TaNbC2 in P-6m2 | r²SCAN+SOC | computed E_gap 0.00 eV
CdNiO2 in R-3m | BLYP | computed E_gap 0.00 eV
SrHfFe2Ga10 in Pmmm | DFT (LDA) | computed E_gap 0.00 eV
KSbP2O8 in R-3 | WC | computed E_gap 2.81 eV
Zr2S3Se, atomically thin sheet | DFT-HSE06 | computed E_gap 1.81 eV
Bi2FeAlO6 in R-3, (0001) in-plane biaxial strain of +1% | DFT-PBEsol | computed E_gap 0.73 eV
IrNi in P4/mmm, with the lattice vectors of CoNi | DFT-PBEsol | computed E_gap 0.00 eV
SrPbZr2O6 in Pmm2 | WC | computed E_gap 3.26 eV
Al3NP2 in I-4m2 | DFT-r2SCAN | computed E_gap 1.25 eV
Ni2InSb in Fm-3m | DFT (LDA) | computed E_gap 0.00 eV
Mg2SnGeO6 in R3, with the lattice vectors of Mg2TiGeO6 | DFT-HSE06 | computed E_gap 5.15 eV
W2SeTe3 in P3m1, at 6 GPa | GW (G0W0 from PBE) | computed E_gap 0.65 eV
SiCO4 in Cmmm, under an applied pressure of 8 GPa | DFT (LDA) | computed E_gap 2.08 eV
Ni2PtPd in Pmmm | DFT-PBEsol | computed E_gap 0.00 eV
rutile magnesium fluoride in P42/mnm, (001) in-plane biaxial strain of +3% | GW (G0W0 from PBE) | computed E_gap 10.90 eV; vs measured: unstrained MgF2 (P42/mnm): optical gap = 11.8 eV (single crystal)
AlB3N4 in Pmm2, under an applied pressure of 1.5 GPa | GW (G0W0 from PBE) | computed E_gap 3.88 eV
MoNb7N8 in Pmmm | BLYP | computed E_gap 0.00 eV
γ-Li3AsO4 in Pnma, -0.75% biaxial strain in the (001) plane | PBE0@PBE | computed E_gap 6.85 eV
Pt3CoGeSi3 in Pm, under an applied pressure of 5 GPa | DFT-PBEsol | computed E_gap 0.00 eV
AuGa2 in Fm-3m | rSCAN | computed E_gap 0.00 eV; vs measured: band gap = 0 eV (CaF2 type, a metal, no gap)
Zn2NCl in P3m1, (0001) in-plane biaxial strain of -1% | DFT (LDA) | computed E_gap 0.00 eV; vs measured: unstrained Zn2NCl (Pna21): band gap = 3.21 eV
KLaTi2O6 in Amm2 | DFT-HSE06 | computed E_gap 3.52 eV
rutile (titanium dioxide) | DFT-PBE | computed E_gap 1.85 eV; vs measured: band gap = 3.0 eV (rutile)
MoCoNiCu in I-4m2, +2.25% shear, axes [110] and [001] | DFT-PBE | computed E_gap 0.00 eV
SnBrI, atomically thin sheet | HSEsol | computed E_gap 2.84 eV
BiSbBr6, sheet | DFT (LDA) | computed E_gap 2.48 eV
indium monotelluride in P63/mmc | DFT-r2SCAN | computed E_gap 0.51 eV; vs measured: InTe (P63/mmc): band gap = 2.1 eV (film, 1 layer, scanning tunnelling spectroscopy)
CoNiSi2 in Pmn21, (100) in-plane biaxial strain of +3% | rev-vdW-DF2 | computed E_gap 0.00 eV
Ge2SbAsTe5 in P3m1, (0001) in-plane biaxial strain of -0.75% | HSE06@PBE (remark: doubtful: the step to a band edge, which was taken from another method's bands, may not hold here) | computed E_gap 0.31 eV
aluminum arsenide, +1.2% [001] uniaxial strain | GW (G0W0 from PBE) | computed E_gap 2.00 eV; vs measured: unstrained AlAs (F-43m): band gap = 2.16 eV (298 K)
Y2ScInN4 in C2/m, +2.4% [001] uniaxial strain | r²SCAN0 | computed E_gap 2.90 eV
hafnium titanate in I-4m2, -1% [001] uniaxial strain | DFT-HSE06 | computed E_gap 3.69 eV; vs measured: HfTiO4 (orthorhombic, Pbcn): optical gap = 3.42 eV (nanostructure, nanocrystalline sputtered film, allowed indirect transition, optical transmission)